DFT results

When TiHf$_2$Mg [P4/mmm] is calculated with r2SCAN, the volume per atom is 21.0 Å³/atom.

When CdZnS2 [Cm] is calculated with r2SCAN, the heat of formation is -0.90 eV/atom.

When CuAgSiSe3 [P21] is calculated with PBEsol, the heat of formation is -0.24 eV/atom.

When CsLi2CeCl6 [R-3] is calculated with PBE0, the largest on-site spin moment is 0.980 μB.

We ran HSE06 on Sn$_2$PtCdO$_6$ [Cmmm] (+1.5% [001] uniaxial strain) (remark: doubtful) and found that its theoretical energy band gap is 0.28 eV.

We ran r2SCAN on Mg2OS [Pmmn] (at 4 GPa) and found that its volume per atom is 13.3 Å³/atom.

When Zn$_2$IrMg [I4/mmm] is calculated with LDA, the electronic DOS in a window of about ±0.2 eV centered on the Fermi energy is 0.336 states/eV per atom and the avg. Fermi velocity v$_F$ is 7.088 10⁵ m/s.

When rocksalt hafnium carbide [Fm$\bar{3}$m] is calculated with PBEsol, the volume per atom is 12.2 Å³/atom.

When AuCaAs [P$\bar{6}$2m] is calculated with PET-OMAD-S (machine-learned potential), the bulk modulus K is 79 GPa.

We ran PBEsol on ZnCu$_2$Mg$_3$Si$_2$ [P3m1] (remark: without LO-TO splitting) and found that its highest Γ-point phonon frequency is 333 cm⁻¹.

When Ba2Se3S [P1] is calculated with MACE-MPA-0 (machine-learned potential), the bulk modulus K is 31 GPa.

We ran PBEsol on In$_3$CuSb$_2$Te$_2$ [P$\bar{4}$m2] and found that its softest optical mode frequency at q = 0 (negative if unstable) is 33.08 cm⁻¹.

When CaLaSe2 [P4/mmm] is calculated with PET-OMAD-S (machine-learned potential), the elastic tensor component C$_{44}$ is 15.27 GPa, the Voigt-Reuss-Hill Poisson ratio ν$_{VRH}$ is 0.290, the isotropic aggregate V$_P$ is 4.281 km s⁻¹, the shear sound speed (polycrystalline) is 2.327 km s⁻¹ and the θ$_D$ from the mean sound velocity is 259.6 K.

When Zn$_2$Hg$_2$SeTe$_3$ [P$\bar{4}$m2] is calculated with HSE06, the D$_{calc}$ is 6.776 g cm⁻³, the mean nearest-neighbor separation is 2.676 angstrom, the unit-cell parameter a is 4.411 angstrom, the lattice constant c is 12.51 angstrom and the mean distance between the mercury site and the 4 closest atoms is 2.811 angstrom.

When PdRhLa$_2$ [P4/mmm] is calculated with rSCAN (remark: doubtful), the avg. Fermi velocity v$_F$ is 5.184 10⁵ m/s.

We ran PBEsol on RbCs$_2$AsF$_6$ [Fm$\bar{3}$m] (+0.8% [110] uniaxial strain) and found that its softest optical mode frequency at q = 0 (negative if unstable) is -56.59 cm⁻¹.

When CuNiLa$_2$Ge$_2$ [P$\bar{6}$m2] is calculated with PBEsol, the electronic DOS in a window of about ±0.2 eV centered on the Fermi energy is 0.657 states/eV per atom, the shear modulus (VRH average) is 36.59 GPa, the Young's modulus (Voigt–Reuss–Hill average) is 96.68 GPa, the elastic tensor component C$_{11}$ is 146.4 GPa, the elastic tensor component C$_{12}$ is 82.53 GPa and the elastic tensor component C$_{13}$ is 62.01 GPa.

We ran vdW-DF3-opt2 on Zn$_2$Mg$_3$Cu [Amm2] (at the lattice parameters of AgMg$_3$Zn$_2$) and found that its electronic DOS in a window of about ±0.2 eV centered on the Fermi energy is 0.288 states/eV per atom.

We ran PBEsol on Sr2NaO2Br [R-3m] (remark: doubtful) and found that its directionally averaged hole effective mass (harmonic mean) is 4.268 m_0.

We ran r2SCAN on ZnCuPt$_2$ [Fm$\bar{3}$m] and found that its unit-cell parameter a is 6.028 angstrom, its D$_{calc}$ is 15.74 g cm⁻³ and its mean nearest-neighbor separation is 2.610 angstrom.

Experimentally, MgO (Fm-3m) has a density of 3.58 g/cm³ (Irtran 5). When zincblende magnesium oxide is calculated with r2SCAN, the D$_{calc}$ is 2.815 g cm⁻³, the mean nearest-neighbor separation is 1.976 angstrom, the unit-cell parameter a is 4.564 angstrom and the min. NN distance for Mg is 1.976 angstrom.

We ran LDA on Pt$_3$LaP [P4mm] and found that its heat of formation is -1.06 eV/atom.

When Ba2H3Br [P-3m1] is calculated with AFQMC, the cohesive energy of the solid is 3.184 eV/atom.

We ran PBEsol on ordered Ga$_{0.5}$Al$_{0.5}$As [Pmm2] (at the lattice parameters of GaAlP$_2$) (remark: doubtful) and found that its orientationally averaged electronic relative permittivity ε$_r$,∞ is 10.36 and its long-wavelength index of refraction (isotropic average) is 3.219.

We ran rVV10 on Hf2NbSe2Te4 [P3m1] and found that its electronic DOS in a window of about ±0.2 eV centered on the Fermi energy is 0.427 states/eV per atom.

Measurements on SrZnO2 (Pnma) at ambient pressure find a volume of 13.90 Å³/atom (diffraction). We ran PBEsol on SrZnO$_2$ (strontium zinc oxide) [Pnma] (pressure: 12 GPa) and found that its volume per atom is 12.0 Å³/atom.

When SrAl$_2$O$_4$ (strontium aluminate) [Fd$\bar{3}$m] is calculated with r2SCAN+rVV10, the directionally averaged hole effective mass (harmonic mean) is 1.993 m_0.

We ran AM05 on SnGe$_2$S$_6$ [C2/c] and found that its volume per atom is 25.8 Å³/atom.

When Mg$_4$RbSb$_3$ [P4/mmm] (pressure: 4 GPa) is calculated with LC-ωPBE+SOC, the volume per atom is 27.2 Å³/atom.

We ran HSE12 on Hf2In2N [R-3m] (at 8 GPa) and found that its theoretical energy band gap is 0.00 eV.

We ran PBEsol on chalcopyrite ZnSiSb$_2$ and found that its θ$_D$ from the mean sound velocity is 274.8 K.

We ran BLYP on ScBaSiF [P4/nmm] and found that its electron band mass is 2.38 m_0.